formula; space group; functional; remark; result
LaNb3O6; P6322; r2SCAN meta-GGA; -; total magnetic moment per atom 0.0 μB per atom
AgMnSn6O16; Pmmm; r2SCAN meta-GGA; -; K0 198 GPa
RbTi10O2N9; R-3m; r2SCAN meta-GGA; -; formation energy -2.0 eV/atom
PrAg16Ga8Al7Se32; P-4; HSEsol; 4f moments left out; total magnetic moment per atom 0.0 μB per atom
KBa8Cu3(AsO4)7(SO4); P1; r2SCAN+U; the magnetic order is undecided; total magnetic moment per atom 0.0 μB per atom
cristobalite-type BAsO4; I-4; an optimally tuned hybrid (PBE-based); -; "tuned amount of Fock exchange in the short range 32.7 %; spatial spread of the Wannier orbital on which the hybrid functional is tuned 1.72 Å²"
gadolinium aluminate; P6_3/mmc; an estimate of Ce³⁺'s light (PBEsol ΔSCF and a learned potential's force constants, scaled to measurement); -; estimated Eem (Ce³⁺, 5d→4f) 2.92 eV
Cs2Ni3BC13Te4; P-6; r2SCAN meta-GGA; -; average volume per atom 19 A^3/atom
CaIrSi; Pnma; GGA-PBEsol; -; K0 126 GPa
Co7Al3; C2/m; r2SCAN meta-GGA; -; "largest atomic magnetic moment 2.19 μB; magnetization 1.08 T; magnitude of the spin polarisation P at the Fermi energy 37 %; E(lowest non-FM order) − E(FM) 45 meV per magnetic atom"
yttrium scandate; P6_3cm; r2SCAN meta-GGA; -; total magnetic moment per atom 0.0 μB per atom
CaHf7S12; Cmcm; r2SCAN meta-GGA; -; average volume per atom 21 A^3/atom